DFT results

BaCa2PbSe (P4/mmm) was studied in GGA-PBEsol, where its DOS near E_F (about ±0.2 eV) equals 0.232 states/eV per atom. Within optB88-vdW, CsCl-type AlNi is found to have a mean atomic volume of 12.0 Å^3/atom. In the lab, AlNi (Pm-3m) shows a volume of 11.96 Å³/atom (diffraction). Within GW (G₀W₀@PBE), ordered Cs0.5K0.5Br (P-3m1) (biaxially strained by +0.75% in the (0001) plane) is found to have a computed min. direct gap of 6.659 eV. barium zinc fluoride (BaZnF4) (Cmc21) was studied in GGA-PBEsol, where its mean atomic volume equals 14.7 Å^3/atom. When BaZnF4 (Cmc21) is measured, the volume is 14.81 Å³/atom (100 K, diffraction). Within HSE, alpha-gallium sesquioxide is found to have a computed electronic band gap of 4.12 eV. Experiment gives it a band gap of 5.1 eV (α, corundum). Ca2Mg2HfScGe4 (Amm2) (biaxially strained by -1.6% in the (001) plane) was studied in GGA-PBE, where its DOS near E_F (about ±0.2 eV) equals 0.358 states/eV per atom. Sr2Ti2Bi2OF2 (I4/mmm) was studied in r²SCAN, where its crystal density equals 6.739 g cm⁻³, its average nearest-neighbor distance equals 2.447 angstrom, its unit cell dimension a equals 4.116 angstrom, its c lattice constant equals 21.61 angstrom and its average nearest-neighbor distance at the 4-coordinate Bi site equals 2.947 angstrom. In the lab, it shows a = 4.118 Å. CrMnZnAl9 (P-6m2) was studied in SevenNet-0 (machine-learned potential), where its elastic tensor component C44 equals 14.18 GPa. Within r2SCAN0, Sr2ZrTiO6 (Fm-3m) is found to have a computed electronic band gap of 5.16 eV. SnGe2Si3N8 (C2/m) (+2.4% uniaxial deformation along [100]) was studied in GGA-PBEsol, where its total energy per atom referenced to zero strain equals 7.579 meV atom⁻¹ and its tension-positive uniaxial stress equals 10.35 GPa. Within GGA-PBE, Nb5B6 (Cmmm) is found to have a DOS near E_F (about ±0.4 eV) of 0.282 states/eV per atom. Co4AlGe (P-6m2) was studied in SevenNet-l3i5 (machine-learned potential), where its mean atomic volume equals 11.6 Å^3/atom. ordered Zr0.25Ti0.75N (R-3m) (biaxially strained by +3% in the (0001) plane) was studied in PET-OMat-S (machine-learned potential), where its total energy per atom referenced to zero strain equals 24.15 meV atom⁻¹ and its mean in-plane normal stress in the tension-positive convention equals 12.44 GPa. Within GGA-PBE, matlockite-type SrFCl (P4/nmm) (biaxially strained by +2.4% in the (001) plane) is found to have a mean atomic volume of 21.0 Å^3/atom. Experimentally, unstrained SrFCl (P4/nmm) has a volume of 19.74 Å³/atom (diffraction). Ta5VN6 (P-6) (uniaxial [1-100] strain of +1%, laterally clamped) was studied in rev-vdW-DF2, where its DOS near E_F (about ±0.4 eV) equals 0.177 states/eV per atom. Within MACE-MPA-0 (machine-learned potential), ordered W0.5Mo0.5Al5 (P312) is found to have a bulk modulus K of 146 GPa. Within EAM (force field), L12 Pt3Fe (Pm-3m) (remark: not the ground state) is found to have a mean atomic volume of 13.9 Å^3/atom. As measured, it has a volume of 14.42 Å³/atom (diffraction). Within GGA-PBE, CdBe4S4Te (R3m) is found to have a crystal density of 3.691 g cm⁻³, an average nearest-neighbor distance of 2.180 angstrom, a unit cell dimension a of 3.691 angstrom, a c lattice constant of 46.25 angstrom and an average nearest-neighbor distance at the 4-coordinate Be site of 2.237 angstrom. AlPS4 (I222) (+2.4% biaxial strain in the (001) plane, other dimensions held) was studied in rev-vdW-DF2 (remark: without LO-TO splitting), where its highest phonon wavenumber at q = 0 (without LO–TO splitting) equals 552 1/cm. HfV2TiO8 (Cmm2) (same cell size and shape as HfNb2TiO8) was studied in GGA-PBEsol, where its computed electronic band gap equals 0.00 eV. Ga5YN6 (Cm) was studied in GGA-PBE (remark: doubtful: it includes the strain energy of another functional's geometry), where its E_form equals -0.54 eV/atom. NaIn (R-3m) was studied in MACE-MPA-0 (machine-learned potential), where its total energy with respect to the C2/m structure equals 28.41 meV atom⁻¹. MoSSe (P-6m2) was studied in DFT-LDA, where its mean atomic volume equals 18.2 Å^3/atom. Within DFT-LDA, ScTlMo2O8 (P-3m1) (+1.2% uniaxial deformation along [0001]) is found to have a computed electronic band gap of 3.52 eV. HfZrNb2O8 (P-4m2) was studied in GGA-PBE, where its unit cell dimension a equals 3.586 angstrom, its c lattice constant equals 10.32 angstrom, its crystal density equals 7.301 g cm⁻³, its average nearest-neighbor distance equals 2.055 angstrom, its min. Zr–1NN distance equals 2.073 angstrom and its maximum first-shell bond length around zirconium equals 2.073 angstrom. A sheet of moly disulfide (MoS2) was studied in HSE, where its computed electronic band gap equals 2.42 eV. Within r2SCAN+rVV10, L12 ScPd3 (Pm-3m) is found to have a mean atomic volume of 15.6 Å^3/atom. As measured, it has a volume of 15.79 Å³/atom (diffraction). AgBSi (P63/mmc) was studied in GGA-PBEsol, where its DOS near E_F (about ±0.2 eV) equals 0.149 states/eV per atom. HfSi2GeO8 (P-1) was studied in GW (G₀W₀@PBE), where its computed electronic band gap equals 4.97 eV. PtNi3Si4 (Pm) was studied in r²SCAN, where its unit cell dimension a equals 5.235 angstrom, its b equals 3.401 angstrom, its c lattice constant equals 5.719 angstrom, its crystal density equals 7.884 g cm⁻³, its average nearest-neighbor distance equals 2.301 angstrom and its β angle of the conventional unit cell equals 90.21 deg. SnSi5C6 (P3m1) (biaxially strained by -0.75% in the (10-10) plane) was studied in r²SCAN, where its mean atomic volume equals 11.1 Å^3/atom. In2Ga3YN6 (P3m1) (biaxially strained by -0.75% in the (0001) plane) was studied in HSE06@PBE, where its computed min. direct gap equals 1.613 eV.